We ran GLLB-SC on rock-salt CaSe [Fm-3m] (+1.5% uniaxial strain along [001]) and found that its calculated min. direct gap is 4.886 eV. As measured, unstrained CaSe (Fm-3m) has a smallest direct gap of 4.9 eV (at an unstated temperature). We ran r²SCAN on Si2GeSn [Fmm2, No. 42] (remark: doubtful: the gap is so narrow that the bands may be crossed or inverted) and found that its calculated min. direct gap is 0.370 eV. When zinc blende AlP [F-43m, No. 216] (+0.5% biaxial strain in the (001) plane) is calculated with GW (G0W0 from PBE), the calculated min. direct gap is 4.087 eV. As measured, unstrained AlP (zincblende, F-43m) has a smallest direct gap of 3.62 eV (300 K, excitonic gap, photoluminescence). We ran HSE06@PBE on KTaO3 [Pm-3m] (-3.6% biaxial strain in the (001) plane) and found that its calculated min. direct gap is 4.558 eV. In the lab, unstrained KTaO3 (Pm-3m) shows a smallest direct gap of 4.15 eV (295 K, spectroscopic ellipsometry). We ran HSE06@PBE on defect chalcopyrite Al2HgTe4 and found that its calculated min. direct gap is 1.921 eV. When BiTlS2 [R-3m, No. 166] is calculated with GW (G0W0 from PBEsol), the calculated min. direct gap is 0.527 eV. In experiments on BiTlS2 (R-3m), the band gap is 0.4 eV. We ran PBE on antifluorite Na2Se [Fm-3m, No. 225] (+2% biaxial strain in the (110) plane) and found that its calculated min. direct gap is 1.973 eV. When GaIn2P2As [I-4m2, No. 119] is calculated with vdW-DF-C09, the calculated min. direct gap is 0.375 eV.